Compound, Symmetry, Case, Functional, ab-plane electron-phonon resistivity at room temperature [μΩ cm], Phonon-limited resistivity along the c axis at room temperature [μΩ cm], EPC constant λ, Electron MFP at room temperature [nm], measured
ZrTiC2, P4/nmm, 2 + 2 superlattice, PBEsol, 24.30, 20.25, 0.209, 16.88, -
In, I4/mmm, -, PBEsol, 8.551, 8.997, 1.044, 8.287, "resistivity 8.33 μΩ cm (in the basal plane, 298 K), resistivity 8 μΩ cm (tetragonal, single crystal, along c, 298 K), electron–phonon coupling constant 0.805 (inversion of superconducting tunnelling spectra)"